compound, space group, system, method, remark, result, expt.
PTaC2, P3m1, -, PET-MAD-S 1.6 (machine-learned potential), doubtful: it relaxed to a cell whose proportions differ from the given one's by over 8%, volume per atom 15.5 Å^3/atom, -
beta-quartz silica, -, +2.4% shear strain between [0001] and [11-20], PBEsol, -, ⟨dNN⟩ 1.618 Å; min. Si–1NN distance 1.616 Å; maximum distance from Si to its first-shell neighbors 1.621 Å, -
GaAl5N6, Pm, -, PBE, doubtful, CBM effective mass 0.38 m₀, -
Ga7P4Sb3, Cm, Cm order with 52% unlike pairs, HSE06, -, calculated lowest direct bandgap 0.978 eV, -
calcite-type zinc carbonate, -, +0.8% biaxial strain in the (0001) plane, PBEsol, -, volume per atom 9.4 Å^3/atom, unstrained ZnCO3 (R-3c): volume 9.39 Å³/atom (diffraction)
Cs2CdF2Cl2, P4/mmm, -, r2SCAN, doubtful: it includes the strain energy of another functional's geometry, formation energy from the elements -2.33 eV atom⁻¹, -
CoNiCu, I4mm, +1% biaxial strain in the (100) plane, PBEsol, -, volume per atom 10.9 Å^3/atom, -
Al3NSb2, P3m1, -1.2% biaxial strain in the (0001) plane, r2SCAN+rVV10, -, D(EF) 0.183 states/eV per atom, -
Zr4Al3C6, P63/mmc, -, PBE, -, DOS within ~0.4 eV of EF 0.095 states/eV per atom, -
CoCl2 (cobalt chloride), C2/m, -, rev-vdW-DF2, not the ground state, formation energy from the elements -0.68 eV atom⁻¹, "CoCl2 (hexagonal, R-3m): formation enthalpy -312.5 kJ/mol, or -1.08 eV/atom (298 K)"
ReSO6, I4/mmm, at 7.5 GPa, PET-OMat-S (machine-learned potential), -, volume per atom 10.9 Å^3/atom, -
ordered Ta0.4Nb0.6C, Immm, "+1.5% uniaxial strain along [100], other dimensions held", PBEsol, -, DOS within ~0.2 eV of EF 0.348 states/eV per atom; strain-induced change in total energy 4.652 meV atom⁻¹; applied uniaxial stress (σ > 0 for tension) 9.049 GPa, -
Y3In5N8, Cmm2, -, GLLB-SC, doubtful, directionally averaged hole effective mass (harmonic mean) 0.621 m₀, -
ordered Hg0.25Zn0.75S0.5Se0.5, Amm2, -, WC, -, directionally averaged hole effective mass (harmonic mean) 0.212 m₀, -
WMo2, P-3m1, +0.5% biaxial strain in the (0001) plane, r2SCAN, without LO-TO splitting, highest-frequency Γ mode without LO–TO splitting 238 cm-1, -
RuIr, R-3m, -, WC, -, DOS within ~0.2 eV of EF 0.906 states/eV per atom; avg. Fermi velocity vF 6.982 10⁵ m/s, -